DFT (LDA) gives MnZnO3 [R32] (-3% biaxial strain in the (0001) plane) a net magnetization of 0.00 Bohr magnetons per atom.
hybrid DFT (HSE06) gives an ultrathin sheet of TiSeTe (remark: doubtful: this k-mesh is coarse for a metal) an E_vac − EF of 4.73 eV.
rev-vdW-DF2 predicts that TiZrTe4 [P2/m] (under uniaxial strain of +1.2% in the [010] direction) has an a-axis length of 6.554 angstrom, a lattice constant b of 3.884 angstrom, a unit cell dimension c of 6.673 angstrom, a density of 6.350 g/cc, a mean nearest-neighbor separation of 2.812 angstrom and a shortest center-to-vertex distance in the Ti coordination polyhedron of 2.797 angstrom. In experiments on TiZrTe4 (P2/m), c = 6.55 Å (X-ray diffraction, on the paper's own axes).
PBEsol+D3(BJ) predicts that zinc-blende GaP (strained +4.5% in shear between [110] and [001]) (remark: without LO-TO splitting) has an ω_max(Γ) of 381 cm⁻¹. Measurements on unstrained GaP (zinc blende, F-43m) find a highest zone-centre phonon of 367 cm⁻¹ (Raman spectroscopy).
DFT (r2SCAN) gives TaCrN2 [Imm2] a net magnetization of 0.25 Bohr magnetons per atom.
PET-OMAD-S (machine-learned potential) gives Cd4Se3Te [P3m1] ((0001) in-plane biaxial strain of -2.4%) a strain energy of 8.543 meV per atom and an average in-plane normal stress (+ tensile, − compressive) of -1.924 GPa.
PET-MAD-S 1.6 (machine-learned potential) gives La2TiN2S2 [P-6m2] an average volume per atom of 19.1 Å³ per atom.
PBE+D3 gives In2PAs [P-4m2] an average volume per atom of 27.8 Å³ per atom.
DFT (PBE) gives a sheet of GeSb2Se2Te2 (on the lattice of SnSb2Se2Te2) (remark: doubtful) an E_vac − EF of 5.23 eV.
DFT (PBE) predicts that Pb2HfTiO6 [P4mm] (remark: doubtful) has an electron band mass of 1.05 m_0.
Stillinger-Weber (force field) predicts that Zn4SSe2Te [P3m1] has a C44 of 27.76 GPa, a Hill-averaged Poisson ratio of 0.321, an isotropic aggregate VP of 5.069 km/s, a S-wave velocity of the polycrystalline material of 2.604 km/s and a Debye temperature ΘD from the average sound velocity of 302.4 K.
DFT (PBE) predicts that VTaC2 [P-6] (remark: doubtful: the average over energy may be far from the value at the Fermi level itself, and can even change the other way) has an electronic DOS in a window of about ±0.4 eV centered on the Fermi energy of 0.526 states/eV per atom.
CHGNet 0.3.0 (machine-learned potential) predicts that HfVO4 [Cmmm] (-3% biaxial strain in the (001) plane) has a strain energy of 18.94 meV per atom and an average in-plane normal stress (+ tensile, − compressive) of -9.289 GPa.
DFT (PBEsol) predicts that Ta2O4S [C2/m] (at 3 GPa) has an average volume per atom of 20.3 Å³ per atom.
DFT (PBE) gives an ultrathin sheet of BiScSTe2 (isotropic in-plane strain of +1%) (remark: doubtful) an E_vac − E_VBM of 5.95 eV.
DFT (r2SCAN) predicts that Sr2Pt5Cd5 [P-6m2] has an electronic DOS in a window of about ±0.4 eV centered on the Fermi energy of 0.381 states/eV per atom.